First-principles data

According to MN15, GeSi3 [P-4m2, #115] (+4.5% [100]/[001] shear strain) has a calculated direct band gap of 2.254 eV.
At the sX-LDA level, Ga5Sb3Te3 [Pmm2, #25] (in the Al5Sb3Te3 lattice) shows a calculated direct band gap of 0.359 eV.
According to SevenNet-0 (machine-learned potential), Fe5Al4Si [P4/mmm, #123] has an E_form of -0.42 eV atom⁻¹.
According to DFT (PBEsol), YNbO4 [I4_1/amd, #141] has an effective mass of electrons of 0.99 mₑ.
At the r2SCAN meta-GGA level, InAl4N3As2 [I-4m2] shows a ρ_calc of 4.548 g cm⁻³, an average nearest-neighbour interatomic distance of 2.111 Å, a unit-cell parameter a of 3.545 Å, a c of 24.09 Å and an avg. NN distance at the N site (4 neighbors) of 1.984 Å.
According to DFT (PBEsol), scheelite-type YAsO4 has a K0 of 156 GPa. Measurements on it find a bulk modulus of 149 GPa (powder, 295 K, synchrotron XRD in a diamond-anvil cell).
According to PET-OMAD-S (machine-learned potential), Sr2CdSi [Amm2] has an E_form of -0.34 eV atom⁻¹.
According to DFT (PBEsol), CsRbS2 [Imm2, #44] has a static dielectric constant of 5.5.